With GGA-PBEsol, we obtain for hcp Mg (space group P63/mmc) (at 6 GPa) a basal-plane ρλ of 9.839 10⁻¹⁶ Ω m² and a ρλ along the c-axis of 9.049 10⁻¹⁶ Ω m². Calculations on CuAlTi2 (space group P4mm) with GGA-PBEsol yield a basal-plane ρλ of 9.849 10⁻¹⁶ Ω m², a ρλ along the c-axis of 20.42 10⁻¹⁶ Ω m², a Hill-averaged Poisson ratio of 0.289, a polycrystalline longitudinal elastic wave velocity v_l of 6.378 km/s, a transverse wave speed c_T in a polycrystalline solid of 3.475 km/s and a Debye temperature from elastic constants of 469.5 K. With GGA-PBEsol, we obtain for Ti4Fe3Re (space group Im-3m) a density of states within about 0.4 eV of the Fermi energy of 0.572 states/eV per atom, a modulus of rigidity (Hill average) of 105.0 GPa, a VRH Young's modulus of 271.2 GPa, a highest Gamma-point phonon wavenumber of the calculated cell of 333.9 1/cm, a ΔE_mix vs. Pm-3m TiRe and Pm-3m TiFe of 27.84 meV atom⁻¹ and a Hill-averaged Poisson ratio of 0.291. Experiment gives VAl3 (I4/mmm) a formation enthalpy of -111 kJ/mol (at 298 K, by calorimetry). With GGA-PBEsol, we obtain for D022 vanadium trialuminide (space group I4/mmm) a formation energy from the elements of -0.29 eV per atom.